DFT results

hexagonal Rb4PCl [P-6m2, No. 187] / optB86b-vdW (remark: doubtful: the gap is so narrow that the bands may be crossed or inverted) / calculated E_g (direct): 0.393 eV
monoclinic ordered Hg0.5Zn0.5S [P2, No. 3] / HSE06@PBE / calculated E_g (direct): 1.426 eV
rhombohedral ordered Sc0.75Al0.25N [R-3m, No. 166] / B3LYP+D3(BJ)-ATM / calculated E_g (direct): 3.076 eV
monoclinic SnSiCO6 [P2, No. 3] / HSE06@PBE / calculated E_g (direct): 4.407 eV
BaCa2Bi2 [Cmc21] / HSE06 (remark: doubtful: the step to a band edge, which was taken from another method's bands, may not hold here) / calculated E_g (direct): 0.324 eV
orthorhombic AgBiPCl [Pmn2_1, No. 31], +1.5% strain applied along the [100] axis / PBE / calculated E_g (direct): 0.718 eV
chalcopyrite magnesium silicon nitride [I-42d, No. 122], biaxially strained by +0.75% in the (001) plane / PBE / calculated E_g (direct): 3.685 eV; vs lab value: MgSiN2 (Pna21): smallest direct gap 6.35 eV (film, optical transmittance)
ZrSnS4, ultrathin sheet, uniaxially strained in-plane by +0.75%, normal to a shortest lattice vector / WC / calculated E_g (direct): 0.826 eV
HfPt2SSe5, ultrathin sheet / HSE06@PBE / calculated E_g (direct): 1.783 eV
zinc-blende boron phosphide [F-43m, No. 216], (001) biaxial strain, ε_∥ = +3%, ε_⊥ = 0 / LDA / calculated E_g (direct): 3.085 eV; vs lab value: BP (F-43m): smallest direct gap 4.25 eV (film, photo- and electroreflectance)
GeHfO4 [P312] / r2SCAN / calculated E_g (direct): 5.063 eV
Mg2TlAlCl8 [Cmmm], at 1.5 GPa / HSE06@PBE / calculated E_g (direct): 3.674 eV
SrCaCd4Sb4 [P-3m1], +1% biaxial strain in the (0001) plane / r2SCAN+D3(BJ) / calculated E_g (direct): 0.412 eV
rhombohedral Li7TaO6 [R3, No. 146] / PBE0@PBE / calculated E_g (direct): 7.369 eV
alpha-Ga4GeO8 [C2/m, No. 12], 3 GPa / HSE06@PBE / calculated E_g (direct): 3.909 eV
hexagonal ordered Sn0.5Si0.5O2 [P6_3, No. 173] / mBJ / calculated E_g (direct): 5.246 eV